Compound	Symmetry	Case	Functional	Remark	Result	measured
CdZnS₂	P3m1, No. 156	-2% equibiaxial strain in (0001)	PBE0@PBE	-	computed smallest direct gap 3.050 eV	-
Sc₅HfN₆	C2/m, No. 12	-1.5% strain along [100], no Poisson relaxation	DFT (PBEsol)	-	density of states within about 0.4 eV of the Fermi level 0.119 states/eV per atom; energy relative to the unstrained cell 3.822 meV/atom; uniaxial stress, positive in tension -7.152 GPa	-
Na2SnCl4	Cmmm	-	DFT (PBEsol)	-	transverse speed of sound in a polycrystal 1.776 km/s; elastic Debye temperature 197.4 K	-
Sc4Pd2AgIn	R-3m	-	PBEsol+DMFT	-	computed band gap 0.00 eV	-
BaMo2O5	C2/m	-	r2SCAN meta-GGA	-	mean distance from the Mo site to its first shell of neighbours 2.029 Å	-
Hf₃Zr₂TiPd₆	Cmm2, No. 35	-	HSE06 hybrid DFT	-	volume 18.0 Å³ per atom	-
GdY₂Zn₆Al₆	Fmmm, No. 69	-	DFT (PBEsol)	-	lattice constant a 5.732 Å; lattice constant b 10.88 Å; lattice constant c 17.22 Å; density 5.497 g/cm³; mean distance to the nearest neighbour 2.582 Å	-
C₁₆H₄Br₄N₄	P1̄, No. 2	+2.4% equibiaxial strain in (100)	HSE06+D3	-	mean electron effective mass 3.46 electron masses	-
FeNi₅	P6̄2m, No. 189	-	MS-B86bl	-	computed band gap 0.00 eV	-
Ga₃Al₂P₂Sb₃	I4̄m2, No. 119	shear strain of +4.5% between the [110] and [001] directions	HSE06 hybrid DFT	-	computed band gap 0.86 eV	-
Hf2V2SiGe	Cmmm	-	DFT (PBEsol)	-	volume 15.8 Å³ per atom	-
Sr₂IrBiO₆	P1̄, No. 2	-	DFT-LDA	not the ground state	density of states within about 0.2 eV of the Fermi level 0.637 states/eV per atom; spin polarisation near the Fermi level -11.50 %; largest spin moment on one atom 0.359 μB	-
Sr₂Zn₄GeSi₃	P4̄m2, No. 115	-1% equibiaxial strain in (001)	PET-MAD-S 1.6 (machine-learned potential)	-	volume 19.1 Å³ per atom	-
MgTi3Fe4	R-3m	-	r2SCAN meta-GGA	doubtful	lattice constant a 4.306 Å; lattice constant c 21.24 Å; density 5.717 g/cm³; mean distance to the nearest neighbour 2.601 Å	-
N	C2/m, No. 12	pressure: 1 GPa	HSE06+D3	-	volume 18.3 Å³ per atom	-
NbGeO₄	Cmmm, No. 65	(001) biaxial strain, ε∥ = +2%, ε⊥ = 0	SCAN	-	density of states within about 0.2 eV of the Fermi level 0.243 states/eV per atom	-
Ta₂GaSe₂	R3̄m, No. 166	-	r2SCAN+D3(BJ)	-	formation energy -0.47 eV per atom	-
NaCd₂InS₄	I4̄2m, No. 121	-	r2SCAN meta-GGA	-	volume 26.0 Å³ per atom	-
SrMgPt₄Sn₂	R3̄m, No. 166	under uniaxial strain of +1.5% in the [0001] direction	r2SCAN meta-GGA	-	mean transverse strain -0.267 %	-
RuCoPt₂Al₆	P3m1, No. 156	-	DFT (PBEsol)	-	density of states within about 0.2 eV of the Fermi level 0.571 states/eV per atom; shear modulus (Hill average) 69.87 GPa; Young's modulus (Hill average) 182.9 GPa; elastic constant C11 245.6 GPa; elastic constant C12 112.2 GPa; elastic constant C13 108.3 GPa	-
Sc₃FeIn	Pm3̄m, No. 221	using the La₃FeIn cell parameters	r2SCAN-L	-	density of states within about 0.2 eV of the Fermi level 0.953 states/eV per atom; spin polarisation near the Fermi level 7.22 %; largest spin moment on one atom 1.260 μB	-
MnFe₃Al₂	P3̄m1, No. 164	-	DFT (PBEsol)	doubtful	formation energy -0.26 eV per atom	-
Zr₅Au₄Co	P4/mmm, No. 123	using the Zr₅Rh₄Co cell parameters	DFT (PBEsol)	-	density of states within about 0.2 eV of the Fermi level 1.016 states/eV per atom	-
NiAs-type MgTe	P6₃/mmc, No. 194	under uniaxial strain of -1% in the [11̄00] direction	MACE-MPA-0+D3(BJ) (machine-learned potential)	-	volume 25.3 Å³ per atom	unstrained MgTe (P63mc): volume 33.00 Å³/atom (diffraction)